Simulation summary

1. RaBe₂P₂ (100) (space group I4/mmm), 9.4 Å film: DFT (r2SCAN) calculated energy gap 0.46 eV
2. InAl3Sb4 (space group R3m), (11-20) surface, 11.1 Å film: N12 calculated energy gap 0.62 eV
3. W₂Pt₄Ni₃, (100)-oriented slab, about 8 Å thick (on the ordered crystal's own axes), with Co for the outermost Ni: DFT-PBEsol calculated energy gap 0.00 eV
4. ordered Hf₀.₅Ti₀.₅Ni (112̄0) (space group R3̄m), 8.3 Å film: DFT-PBEsol calculated energy gap 0.00 eV
5. ZrS₃ (space group P2₁/m): rev-vdW-DF2 calculated energy gap 1.04 eV; vs experiment: optical gap 2.2 eV (ZrSe3 type, optical absorption)
6. orthorhombic LaYO3 (space group Pnma), (001) surface, 11.7 Å film: r²SCAN+D3(BJ)-ATM calculated energy gap 3.48 eV
7. Cu₂AlFeS₄ (space group I4̄): WC calculated energy gap 0.00 eV
8. Zr₃C₂N (space group C2/m): MS-B86bl calculated energy gap 0.00 eV
9. Mg₆Si₂N (111) (space group Fm3̄m), 19.5 Å film: DFT (LDA) calculated energy gap 0.00 eV
10. RuTeSe (space group P2/m): hybrid DFT (HSE06) calculated energy gap 0.50 eV
11. Sc₃Pd₂Ni (space group P3̄m1): DFT-PBEsol calculated energy gap 0.00 eV
12. MgHg₂Zn₂Te₅ (space group R3m): hybrid DFT (HSE06) calculated energy gap 1.03 eV
13. ZrSn₃S₈ (space group Cm): r²SCAN+D3(BJ) calculated energy gap 1.40 eV
14. CaPdGa2Si (space group C2): hybrid DFT (HSE06) calculated energy gap 0.00 eV
15. Ag₄Cu, (001)-oriented slab, about 11 Å thick ({103} on the underlying tetragonal axes), with Zn for the outermost Ag: HISS calculated energy gap 0.00 eV
16. TiPtSe₄ (space group C2/m), freestanding sheet, 2 layers: r²SCAN+rVV10+SOC calculated energy gap 0.56 eV
17. Mg₂TaN₃ (space group Cmc2₁): optB86b-vdW calculated energy gap 3.07 eV
18. Cs₂PbCl₂IBr (space group Fmm2): DFT-PBEsol calculated energy gap 2.32 eV
19. SbBO₃ (space group P1̄), freestanding sheet, 2 layers: HSE03 calculated energy gap 4.09 eV
20. TaPtS₂Se₂ (space group Cm), freestanding sheet, 4 layers: HSE06+D3(BJ) calculated energy gap 0.00 eV
21. ordered Zr₀.₇₅Ti₀.₂₅Se₂ (space group P3̄m1): HSE06+D3(BJ) calculated energy gap 0.67 eV
22. Co₂PdCu₃Sn₂ (space group Fmmm): DFT-PBEsol calculated energy gap 0.00 eV
23. InGa4As4Sb (space group Imm2), (100) surface, 4.1 Å film: hybrid DFT (HSE06) calculated energy gap 1.64 eV
24. Au₈Sn₂SiGeSb₄ (space group C2/m): DFT (r2SCAN) calculated energy gap 0.00 eV
25. Mg₄FeRh₅ (space group P4/mmm): DFT (r2SCAN) calculated energy gap 0.00 eV
26. PdAl₄Si (110) (space group I4₁/amd), 10.5 Å film: TM calculated energy gap 0.00 eV
27. Au4Al3 (space group I4/mmm): hybrid DFT (HSE06) calculated energy gap 0.00 eV
28. Y₃Ir (space group Pnma): hybrid DFT (HSE06) calculated energy gap 0.00 eV; vs experiment: band gap 0 eV (metallic, no gap)
29. La₃Co₂Si₂N₃ (100) (space group I4/mmm), 3.8 Å film: DFT (r2SCAN) calculated energy gap 0.00 eV
30. Bi2S2Se (space group R-3m), sheet, 2 layers: HSE06+D3 calculated energy gap 1.62 eV
31. ScAsS (100) (space group P4/nmm), 5.5 Å film: HISS calculated energy gap 0.00 eV
32. InGaTe, (112̄0)-oriented slab, about 8 Å thick: DFT-PBEsol calculated energy gap 0.00 eV